Simulation summary

With r2SCAN, we obtain for antigorite m = 17 (H₆₂Mg₄₈O₁₄₇Si₃₄) a V/N of 10 Å³ per atom.

With r2SCAN, we obtain for K₂S₅Sn₂ [C2/c, no. 15] a V/N of 27 Å³ per atom.

Calculations on Mn5Si3-type Si₃Y₅ with r2SCAN+D3 yield a V/N of 24 Å³ per atom.

With LDA, we obtain for F₁₂H₂₄N₆O₁₂S₃Sb₄ [P3, no. 143] a V/N of 10 Å³ per atom.

With r2SCAN+rVV10, we obtain for CuRbSe₃Zr [Cmcm, no. 63] a V/N of 25 Å³ per atom.

Calculations on Ba3MgTa2O9 [P-3m1] with r2SCAN+D4 yield a V/N of 14 Å³ per atom. In experiments on Ba3MgTa2O9 (P-3m1), the volume is 13.65 Å³/atom (diffraction).

With r2SCAN+rVV10, we obtain for double perovskite Ca₂InNbO₆ a V/N of 12 Å³ per atom. In the lab, it shows a volume of 12.52 Å³/atom (diffraction).

With r2SCAN0, we obtain for LuNiC2 [Amm2] a V/N of 11 Å³ per atom.

Calculations on IIn [Cmcm, no. 63] with PBE+D3 yield a V/N of 36 Å³ per atom. In experiments on it, the volume is 37.20 Å³/atom (diffraction).

With r2SCAN0, we obtain for AgIn₃K₂Se₆ [C2/c, no. 15] a V/N of 30 Å³ per atom. When AgIn3K2Se6 (C2/c) is measured, the volume is 29.69 Å³/atom (293 K, diffraction).

Calculations on H₂Mg₇O₁₆Si₄ [C2, no. 5] with revPBE+D3 yield a V/N of 9 Å³ per atom. Measurements on H2Mg7O16Si4 (Pmma) find a volume of 9.28 Å³/atom (diffraction).

With BLYP, we obtain for Sc5Pb3 [P63/mcm] a V/N of 26 Å³ per atom. Measurements on it find a volume of 23.90 Å³/atom (diffraction).

Calculations on half-Heusler MnPtSn [F-43m] with LAK yield a V/N of 21 Å³ per atom. Measurements on it find a volume of 20.48 Å³/atom (diffraction).

Calculations on K₂O₄W [C2/m, no. 12] with PET-OMATPES (a learned potential that was trained on r2SCAN), at its own relaxed structure and not DFT's yield a V/N of 18 Å³ per atom. Experiment gives it a volume of 18.36 Å³/atom (diffraction).

Calculations on AsSb [R3m, no. 160] with BEEF-vdW yield a V/N of 29 Å³ per atom. Experiment gives AsSb (R-3m) a volume of 25.35 Å³/atom (diffraction).

Calculations on galaxite (Al₂MnO₄) with rVV10 yield a V/N of 10 Å³ per atom.

Calculations on C₄K₂N₄Zn [Fd3̄m, no. 227] with revPBE yield a V/N of 25 Å³ per atom. Experimentally, it has a volume of 22.41 Å³/atom (diffraction).

Calculations on D022 Al₃Ti with PET-MAD (a learned potential that was trained on r2SCAN), at its own relaxed structure and not DFT's yield a V/N of 16 Å³ per atom.

With BEEF-vdW, we obtain for LaRh [Cmcm, no. 63] a V/N of 24 Å³ per atom.

With rVV10, we obtain for CuP₂ [P2₁/c, no. 14] a V/N of 17 Å³ per atom. When it is measured, the volume is 16.14 Å³/atom (diffraction).

With vdW-DF2, we obtain for I₃Zr [Pmmn, no. 59] a V/N of 43 Å³ per atom. Experimentally, I3Zr (P63/mcm) has a volume of 37.78 Å³/atom (diffraction).

With r2SCAN, we obtain for NiSi₃Y [Cmmm, no. 65] a V/N of 16 Å³ per atom. In experiments on NiSi3Y (Amm2), the volume is 16.59 Å³/atom (diffraction).

With r2SCAN0, we obtain for hexagonal perovskite Ba₅O₁₅Ta₄ a V/N of 14 Å³ per atom. Experiment gives it a volume of 14.29 Å³/atom (298 K, diffraction).

Calculations on defect chalcopyrite Ga₂HgS₄ with rev-vdW-DF2 yield a V/N of 23 Å³ per atom. In the lab, it shows a volume of 22.21 Å³/atom (diffraction).

With r2SCAN, we obtain for orthorhombic HfO₃Sr [Pnma, no. 62] a V/N of 14 Å³ per atom.

Calculations on rhombohedral GeTe with PBEsol, at 300 K with vibrations, on the crystal relaxed again in that yield a V/N of 26 Å³ per atom. In the lab, GeTe (Fm-3m) shows a volume of 26.81 Å³/atom (diffraction).

With PBE, we obtain for rock salt CrN a V/N of 9 Å³ per atom. In experiments on it, the volume is 8.92 Å³/atom (diffraction).

With HSE06, we obtain for BrIn [Cmcm, no. 63] a V/N of 34 Å³ per atom. As measured, it has a volume of 32.67 Å³/atom (diffraction).

With MS2, we obtain for half-Heusler HoNiSb a V/N of 20 Å³ per atom. Experiment gives it a volume of 20.46 Å³/atom (diffraction).

With LAK, we obtain for antifluorite Li₂O a V/N of 8 Å³ per atom. Experimentally, Li2O (Fm-3m) has a volume of 8.19 Å³/atom (diffraction).

Calculations on Ba₄Ga₄Se₁₂Sn [P4̄2₁c, no. 114] with HSE06 yield a V/N of 30 Å³ per atom. As measured, it has a volume of 28.69 Å³/atom (153 K, diffraction).

With PBE, we obtain for BrInSb₂Se₄ [C2/m, no. 12] a V/N of 30 Å³ per atom. In the lab, it shows a volume of 27.35 Å³/atom (293 K, diffraction).